{"compound": "trigonal VMoSSe3", "space_group": "P3m1, no. 156", "system": "neutral vanadium-on-Mo antisite defect, pure-element reservoirs, 24-atom supercell", "method": "PBE+D3(BJ)", "defect formation enthalpy ΔHf [eV]": 0.20}
{"compound": "NiAs-type VP (10-10)", "system": "t_film = 10.7 Å", "method": "DFT (PBEsol)", "nearest-neighbor distance averaged over all atoms [angstrom]": 2.339, "film thickness t from the outermost nuclear positions [angstrom]": 9.845, "smallest interatomic separation [angstrom]": 2.291}
{"compound": "hexagonal delafossite ScCuO2", "measured": "a = 3.217, c = 11.405 Å (200 K, diffraction)", "method": "DFT (PBEsol)", "a-axis lattice constant [angstrom]": 3.207, "c-axis length [angstrom]": 11.32, "mass density [g/cm³]": 4.627, "nearest-neighbor distance averaged over all atoms [angstrom]": 1.890, "smallest interatomic separation [angstrom]": 1.817}
{"compound": "monoclinic Ag3Na2Cl5 (010)", "space_group": "C2/m, no. 12", "system": "t_film = 5.9 Å", "method": "r2SCAN meta-GGA", "remark": "doubtful: it includes the strain energy of another functional's geometry", "surface energy σ [J/m^2]": 0.40}